HSE run on wurtzite InP [P63mc], -4.5% biaxial strain in the (10-10) plane finished: calculated Eg = 1.3 eV; vs expt.: InP (P63mc): band gap 1.42 eV (nanostructure, 300 K, photoluminescence)
PET-MAD-S 1.6 (machine-learned potential) run on hexagonal TaPdGe (tantalum palladium germanide) [P63mc] finished: cell volume per atom = 16 Å³ per atom
DD-r2SCANH run on trigonal Al2WO6 (aluminum tungsten oxide) [P-31m], -1.2% (0001) biaxial strain finished: calculated Eg^dir = 5.025 eV
OFR2 run on CaLiSn [I4/mmm] finished: N(E) within ~0.2 eV of EF = 0.609 states/eV per atom